First-principles data

| Crystal | Space group | Functional | Cell volume per atom [A^3/atom] | expt. |
|---|---|---|---|---|
| SrLaAuSe3 | P2_1/m | r2SCAN+rVV10 | 28 | - |
| Hf6Fe5Ir | Cmmm | r2SCAN | 16 | - |
| ZrNi2Cu | Pmmn | r2SCAN | 13 | - |
| KBaIrH6 | F-43m | r2SCAN | 14 | - |
| MoRhPd2 | R3m | r2SCAN | 15 | - |
| La2Ru3Zn | R-3m | r2SCAN | 19 | - |
| GdYFe2O6 | Pmc21 | r2SCAN+U | 11 | - |
| La4In | I4/m | r2SCAN | 33 | - |
| Tl6PoO12 | R-3 | r2SCAN | 14 | - |
| Cs3BiSc2Te6 | C2/m | r2SCAN+rVV10 | 37 | - |
| Na2PSeS2 | C2/m | r2SCAN | 24 | - |
| C10H10OS | P-1 | r2SCAN+rVV10 | 10 | volume 10.63 Å³/atom (293 K, diffraction) |
| Ce2CuO2Se2 | P4_2/nmc | r2SCAN | 18 | - |
| TlAtBr4 | C2/c | r2SCAN+rVV10 | 41 | - |
| ThScCBi | P4/nmm | r2SCAN | 24 | - |
| Y4Bi3P | Cmmm | r2SCAN+rVV10 | 29 | - |
| Sr5AuIn4 | P4/mmm | r2SCAN | 32 | - |
| YbOsO3 | Cmcm | r2SCAN | 11 | - |
| Ca2CrF8 | P-1 | r2SCAN+U | 13 | - |
| W2CrMn3 | R-3m | r2SCAN | 13 | - |
| RbNp2Cl7 | Cmmm | r2SCAN+rVV10 | 33 | - |
| K2AgCl3F | Immm | r2SCAN+rVV10 | 24 | - |
| Ni2FeNbO6 | R3 | r2SCAN+U | 10 | - |
| Ca3Sn2S7 | Pbam | r2SCAN | 23 | - |